First-principles data

| Crystal | Space group | System | Theory | Volume [A^3/atom] | measured |
|---|---|---|---|---|---|
| Pd2AuSn2 | P-3m1, #164 | - | BEEF-vdW | 21.0 | - |
| α-Sn | - | under uniaxial strain of -1% in the [110] direction | GFN1-xTB (tight binding) | 34.3 | unstrained Sn (Fd-3m): volume = 34.19 Å³/atom (diffraction) |
| NiCoO2 | R-3m, #166 | - | HSE | 9.4 | - |
| Mg3GeSe4 | I-42m, #121 | - | r²SCAN+rVV10 | 27.3 | - |
| Ga5AlP2As4 | R3, #146 | under uniaxial strain of +2.4% in the [1-100] direction | GAM | 23.6 | - |
| Ga3AlAs4 | Cm | - | r²SCAN | 23.2 | - |
| WMoRh2 | Pmmm, #47 | - | GGA-PBEsol | 14.3 | - |
| Ge2As2O | Cmc21, #36 | - | r²SCAN0+SOC | 21.4 | - |